Within HISS, the (11-20) CaSn2Te3 surface in P-3m1 (thickness t = 8.9 Å) is found to have a calculated band gap of 1.7 eV.
Within HSE06@PBE, the (100) ZrSe2 surface in Pca21 (thickness t = 13.3 Å) is found to have a calculated band gap of 1.7 eV. In experiments on bulk ZrSe2 (P-3m1), the band gap is 1.18 eV.
Sn4SeS3 in Cm was studied in mBEEF, where its calculated band gap equals 0.5 eV. In experiments on SnS0.75Se0.25 (alloy, orthorhombic, Pnma), the smallest direct gap is 1.2 eV (film, UV-Vis transmission).
the (110) MoPd2Si3 surface in Pmc21 (thickness t = 9.6 Å) was studied in vdW-DF2, where its calculated band gap equals 0.0 eV.
Within DFT-PBEsol, Cd6MgZnS6Se2 in Fmm2 is found to have a calculated band gap of 1.1 eV.
Within HSE12s, the (110) surface plane of carbon nitride imide (HC2N3) (thickness t = 11.6 Å) is found to have a calculated band gap of 4.6 eV.
Ba3Ti2O6 in I4/mmm was studied in HSEsol, where its calculated band gap equals 0.0 eV.
BaSrCuGe in R3m was studied in EV93, where its calculated band gap equals 0.0 eV.
NbW4Mo2 in Fmm2 was studied in hybrid DFT (HSE06), where its calculated band gap equals 0.0 eV.
MgZn3Ge2O8 in R-3m was studied in GW (G₀W₀@HSE06), where its calculated band gap equals 4.5 eV.
TaWGe in P-62m was studied in v2-sregTM, where its calculated band gap equals 0.0 eV.
CoCuAl2 in Cmme was studied in DFT-PBEsol, where its calculated band gap equals 0.0 eV.
the (100) CoNi2Au3Sn6 surface in C2/m (thickness t = 12.7 Å) was studied in hybrid DFT (HSE06), where its calculated band gap equals 0.0 eV.
Within HISS, CuSiAsS in R3m is found to have a calculated band gap of 1.4 eV.
Within PBEsol+D3(BJ), BaCaSr2Zn2Bi4 in Cm is found to have a calculated band gap of 0.0 eV.
Within TM, LiN3 in R-3m is found to have a calculated band gap of 3.7 eV.
Within DFT (r2SCAN), the (001) surface of LaFeF6 in Fm-3m (4.3 Å film) is found to have a calculated band gap of 1.7 eV.
Within DFT-PBEsol, Hf2CBi in P63/mmc is found to have a calculated band gap of 0.0 eV.
the (10-10) SrTe surface in P63/mmc (thickness t = 8.0 Å) was studied in hybrid DFT (HSE06), where its calculated band gap equals 2.9 eV. In the lab, bulk SrTe (Fm-3m) shows a smallest direct gap of 3.6 eV (optical spectroscopy).
Within HSE06+D3(BJ), a nanosheet of HfTaS3Se in Pm (2L) is found to have a calculated band gap of 0.0 eV.
Within DFT-PBEsol, the (0001) La2O3 surface in R-3c (thickness t = 5.1 Å) is found to have a calculated band gap of 2.4 eV. Experimentally, bulk La2O3 (P-3m1) has a band gap of 5.4 eV (single crystal, optical absorption edge).
Rb2TeO2F4 in C2/m was studied in GW (G₀W₀@r2SCAN), where its calculated band gap equals 7.0 eV.
A nanosheet of MnC2O6 in R-3 (1 monolayer) was studied in DFT (LDA), where its calculated band gap equals 1.6 eV.
Nb2Co2GaSb in I-42d was studied in DFT-PBEsol, where its calculated band gap equals 0.7 eV.